First-principles data

Au8AgSn2 (C2/m, no. 12); DFT-PBEsol; unit-cell edge length a 15.27 angstrom; b lattice parameter 4.150 angstrom; unit-cell edge length c 6.559 angstrom; mass density 15.88 g/cc; average nearest-neighbor distance 2.880 angstrom; lattice parameter β (conventional cell) 104.9 degrees
Mg2GeSiN4 (I-4, no. 82); PET-OMAD-S (machine-learned potential); modulus of rigidity (Hill average) 84.50 GPa; Hill Young's modulus EH 215.9 GPa; elastic constant C11 269.4 GPa; elastic constant C12 95.62 GPa; elastic constant C13 140.3 GPa; elastic constant C33 179.2 GPa
AgAuCl4 (C2/m, no. 12), [001] axis strained uniaxially by +1.5%; HSE06+D3; computed minimum direct band gap 2.239 eV; E(ε) − E(0) 0.190 meV atom⁻¹; tension-positive uniaxial stress 0.206 GPa
Zr2N2O (I4/mmm, no. 139), +3% (100) biaxial strain; PET-OMat-S (machine-learned potential); mean atomic volume 18 A^3/atom
C8H9NSe (P-1, no. 2), at 0.5 GPa; r2SCAN+D3(BJ) (remark: without LO-TO splitting); highest Γ-point phonon frequency 3234 cm-1
CoCu11 (C2/m, no. 12); r2SCAN+rVV10; net spin moment 0.2 Bohr magnetons per atom
Bi2Te3 (Fdd2, no. 43), +2% (100) biaxial strain; PET-OMat-S (machine-learned potential) (remark: doubtful: it relaxed to a cell whose proportions differ from the given one's by over 8%); mean atomic volume 40 A^3/atom; vs expt.: unstrained Bi2Te3 (R-3m): volume = 33.87 Å³/atom (diffraction)
SnIn2GeP4 (Fmm2, no. 42), +3% biaxial strain in (001), no Poisson relaxation; PET-OMAD-S (machine-learned potential); E(ε) − E(0) 19.32 meV atom⁻¹; mean in-plane stress σ∥ (positive = tensile) 4.042 GPa